First-principles data

crystal & symmetry & system & theory & result & observed \\
\hline
Tl$_2$CoO$_3$ & P2$_1$ & - & r2SCAN+U & volume 16.6 Å³ per atom & - \\
GdHS & P63/mmc & - & DFT (r2SCAN) & bulk modulus 93 GPa & - \\
TlCrTe$_2$ & P$\bar{3}$m1 & - & r2SCAN+rVV10 & density 7.47 g/cm³; energy above competing phases -23 meV/atom; cohesive energy 3.21 eV/atom; states at Fermi level 0.15 per eV per atom & - \\
Cs$_4$Cu$_2$Fe$_4$O$_9$ & P$\bar{1}$ & - & r2SCAN+rVV10 & theoretical least direct gap 2.33 eV & - \\
Li$_3$TaO$_4$ & Pmn2$_1$ & - & DFT (r2SCAN) & formation energy -2.67 eV per atom & - \\
La$_2$Ni$_{11}$Al$_6$ & R$\bar{3}$m & - & DFT (r2SCAN) & volume 13.9 Å³ per atom & - \\
Al$_2$BAs$_3$ & Cc & - & HSEsol & volume 19.1 Å³ per atom & - \\
PbMn$_4$Fe$_3$O$_{12}$ & Im$\bar{3}$ & - & DFT (r2SCAN) & volume 10.0 Å³ per atom & - \\
Li$_2$Cu$_2$Co$_5$O$_{10}$ & P$\bar{3}$m1 & compare: mixture & DFT-LDA & volume in LDA 8.54 Å³ per atom; formation energy in LDA -1.430 eV per atom; largest moment on an atom in LDA 0.29 μB & - \\
NaTaWH$_6$ & F$\bar{4}$3m & - & DFT (r2SCAN) & formation energy 0.00 eV per atom & - \\
CsAu & Fm$\bar{3}$m & - & DFT (r2SCAN) & formation energy -0.30 eV per atom & - \\
CeTiS$_2$ & P$\bar{3}$m1 & - & DFT (PBE) & volume 18.9 Å³ per atom & - \\
MgVO3 & R-3 & - & DFT (PBEsol) & volume 9.8 Å³ per atom & MgVO3 (Cmmm): volume = 13.88 Å³/atom (diffraction) \\
Sc$_3$NiCuSi & P2$_1$/m & - & DFT (r2SCAN) & formation energy -0.53 eV per atom & - \\
ordered YI$_{0.5}$Cl$_{2.5}$ & Amm2 & - & hybrid DFT (HSE06) & theoretical least direct gap 3.62 eV & - \\
TlBaCuS$_3$ & Cmcm & - & DFT (r2SCAN) & density 5.94 g/cm³; energy above competing phases 84 meV/atom; cohesive energy 3.76 eV/atom & - \\